Q: What does PBEsol give for zirconium titanate (ZrTiO4) (space group Pmn2_1) (-0.8% biaxial strain in the (010) plane)?
A: The calculated Eg^dir is 3.428 eV.
Experiment gives unstrained ZrTiO4 (alloy, Pbcn) a band gap of 3.65 eV (diffuse reflectance at room temperature).